{"formula": "V2EuLaO8", "sg": "No. 119", "xc": "PET-OMat-S (machine-learned potential)", "elastic constant C44 [GPa]": 33.59, "Poisson's ratio (Hill average)": 0.329, "longitudinal speed of sound in a polycrystal [km/s]": 5.559, "transverse speed of sound in a polycrystal [km/s]": 2.804, "elastic Debye temperature [K]": 377.8}
{"formula": "chalcopyrite GaP0.5As0.5", "xc": "GFN1-xTB (tight binding)", "elastic constant C44 [GPa]": 43.40, "Poisson's ratio (Hill average)": 0.275, "Vickers hardness (empirical estimate) [GPa]": 5.094, "longitudinal speed of sound in a polycrystal [km/s]": 4.970, "transverse speed of sound in a polycrystal [km/s]": 2.770, "elastic Debye temperature [K]": 322.1}
{"formula": "GaInSSe", "sg": "No. 160", "xc": "PET-MAD-S 1.6+D3(BJ) (machine-learned potential)", "elastic constant C44 [GPa]": 10.98}
{"formula": "Ni2CuZn3", "sg": "P4/mmm", "xc": "MACE-MPA-0 (machine-learned potential)", "elastic constant C44 [GPa]": 93.04}
{"formula": "GaInNAs", "sg": "No. 156", "xc": "PET-MAD-S 1.6 (machine-learned potential)", "elastic constant C44 [GPa]": 34.31}
{"formula": "Zn4ZrP2As2", "sg": "P4/mmm", "xc": "PET-MAD-S 1.6 (machine-learned potential)", "elastic constant C44 [GPa]": 35.29}
{"formula": "ordered HgSe0.8Te0.2", "sg": "No. 119", "xc": "GGA-PBEsol", "remark": "doubtful", "elastic constant C44 [GPa]": 20.37, "Poisson's ratio (Hill average)": 0.373, "longitudinal speed of sound in a polycrystal [km/s]": 2.909, "transverse speed of sound in a polycrystal [km/s]": 1.311, "elastic Debye temperature [K]": 141.5}
{"formula": "Zr2HfCN2", "sg": "No. 164", "xc": "PET-OMat-S (machine-learned potential)", "elastic constant C44 [GPa]": 159.8, "Poisson's ratio (Hill average)": 0.233, "longitudinal speed of sound in a polycrystal [km/s]": 6.886, "transverse speed of sound in a polycrystal [km/s]": 4.060, "elastic Debye temperature [K]": 579.8}
{"formula": "Ag2Li7N3", "sg": "No. 166", "xc": "GGA-PBE", "elastic constant C44 [GPa]": 23.22}
{"formula": "OsMgO3", "sg": "No. 167", "xc": "MACE-MPA-0 (machine-learned potential)", "elastic constant C44 [GPa]": 62.28, "highest zone-centre vibration of the computed cell [cm⁻¹]": 607.1, "Poisson's ratio (Hill average)": 0.374, "longitudinal speed of sound in a polycrystal [km/s]": 5.448, "transverse speed of sound in a polycrystal [km/s]": 2.443, "elastic Debye temperature [K]": 373.5}
{"formula": "In2Sc2YN5", "sg": "No. 160", "xc": "PET-OMat-S (machine-learned potential)", "elastic constant C44 [GPa]": 77.29, "Poisson's ratio (Hill average)": 0.264}
{"formula": "CdPSe3", "sg": "No. 148", "xc": "r2SCAN+D3(BJ)", "elastic constant C44 [GPa]": 8.73, "Poisson's ratio (Hill average)": 0.256}
{"formula": "ScYN2", "sg": "No. 123", "xc": "GGA-PBEsol", "remark": "doubtful", "elastic constant C44 [GPa]": 140.6, "Poisson's ratio (Hill average)": 0.199, "longitudinal speed of sound in a polycrystal [km/s]": 8.437, "transverse speed of sound in a polycrystal [km/s]": 5.171, "elastic Debye temperature [K]": 726.0}
{"formula": "Ni2Pt2GeSi", "sg": "No. 156", "xc": "SevenNet-l3i5 (machine-learned potential)", "elastic constant C44 [GPa]": 35.64}
{"formula": "yttrium monoaluminate (YAlO3)", "sg": "No. 155", "xc": "GGA-PBE", "elastic constant C44 [GPa]": 69.01, "highest zone-centre vibration of the computed cell [cm⁻¹]": 679.5, "Poisson's ratio (Hill average)": 0.312, "longitudinal speed of sound in a polycrystal [km/s]": 7.593, "transverse speed of sound in a polycrystal [km/s]": 3.972, "elastic Debye temperature [K]": 583.7, "observed": "YAlO3 (Pnma): longitudinal speed of sound = 8.127 km/s (isotropic value from measured K); YAlO3 (perovskite structure, Pnma): transverse speed of sound = 4.57 km/s (polycrystal)"}
{"formula": "SnSb2Se2Te2", "sg": "R3m", "xc": "DFT-LDA", "elastic constant C44 [GPa]": 36.47, "Poisson's ratio (Hill average)": 0.245}
{"formula": "Sc3GaIn2N6", "sg": "No. 157", "xc": "PET-OMAD-S (machine-learned potential)", "elastic constant C44 [GPa]": 51.00, "highest zone-centre vibration of the computed cell [cm⁻¹]": 610.1}
{"formula": "GaAlPSb", "sg": "R3m", "xc": "PET-OMat-S (machine-learned potential)", "elastic constant C44 [GPa]": 27.55, "Poisson's ratio (Hill average)": 0.257, "Vickers hardness (empirical estimate) [GPa]": 5.094, "longitudinal speed of sound in a polycrystal [km/s]": 5.000, "transverse speed of sound in a polycrystal [km/s]": 2.860, "elastic Debye temperature [K]": 323.1}
{"formula": "AlIn2YO6", "sg": "No. 146", "xc": "SevenNet-0 (machine-learned potential)", "elastic constant C44 [GPa]": 64.35, "highest zone-centre vibration of the computed cell [cm⁻¹]": 601.9, "energy of mixing from Y3AlO6 and In3AlO6 in the R3 structure [meV/atom]": 7.736, "Poisson's ratio (Hill average)": 0.323, "longitudinal speed of sound in a polycrystal [km/s]": 6.469, "transverse speed of sound in a polycrystal [km/s]": 3.305}
{"formula": "LiAgCl2", "sg": "P4/mmm", "xc": "PET-OMAD-S (machine-learned potential)", "elastic constant C44 [GPa]": 9.93}
{"formula": "SnMg4Si3N8", "sg": "No. 156", "xc": "GGA-PBE", "elastic constant C44 [GPa]": 58.71, "highest zone-centre vibration of the computed cell [cm⁻¹]": 987.9, "energy of mixing from MgSiN2 and MgSnN2 in the P3m1 structure [meV/atom]": -3.049, "Poisson's ratio (Hill average)": 0.277, "longitudinal speed of sound in a polycrystal [km/s]": 8.030, "transverse speed of sound in a polycrystal [km/s]": 4.459}
{"formula": "VNbN2", "sg": "No. 156", "xc": "MACE-MPA-0 (machine-learned potential)", "remark": "doubtful: it relaxed to a cell whose proportions differ from the given one's by over 8%", "elastic constant C44 [GPa]": 40.43, "Poisson's ratio (Hill average)": 0.403, "longitudinal speed of sound in a polycrystal [km/s]": 6.132, "transverse speed of sound in a polycrystal [km/s]": 2.469, "elastic Debye temperature [K]": 365.0}
{"formula": "MoGeSi", "sg": "No. 107", "xc": "MACE-MPA-0 (machine-learned potential)", "elastic constant C44 [GPa]": 127.5}
{"formula": "WGeSi", "sg": "I4mm", "xc": "GGA-PBEsol", "elastic constant C44 [GPa]": 177.1}